Computed values

Within LDA, Sb2AsPO8 (space group Pm) (remark: doubtful: it includes the strain energy of another functional's geometry) is found to have a formation energy of -1.8 eV per atom. Zr₃MoN₄ (space group P-6m2, hexagonal) was studied in MACE-MPA-0 (machine-learned potential), where its volume equals 12 Å³ per atom. Within HSEsol, ilmenite-type MgGeO₃(0001) surface (9.2 Å film) is found to have a calculated band gap of 5.5 eV. Experimentally, bulk MgGeO3 (Pbca) has an optical gap of 5.68 eV (polycrystal, 295 K, diffuse reflectance). Within LAK, Si substituting for Al in zinc-blende AlAs (space group F-43m) (1 in 16) (remark: doubtful: the moment doesn't fit the electron count, so bands are partly filled on this k-mesh) is found to have a net spin moment of the cell of 0.704 μB and a largest spin moment on one atom of 0.067 μB. Within PBE, L11 PtCu(11-20) surface (9.6 Å film) is found to have a work function of 4.9 eV. Within LDA, the (100) surface of CrAs (space group Pnma) (8.4 Å film) (remark: doubtful: it includes the strain energy of another functional's geometry) is found to have a surface energy of 2.1 J/m². Within PBEsol, a neutral Si vacancy in MgZnSiO4 (space group Imma) (28-atom cell, from the pure elements) is found to have a formation energy of 12.1 eV. Within PBEsol, the W_Mo defect (6-fold site) in HfMoCN (space group P3, trigonal) (1 in 9) is found to have a substitution energy of -0.1 eV.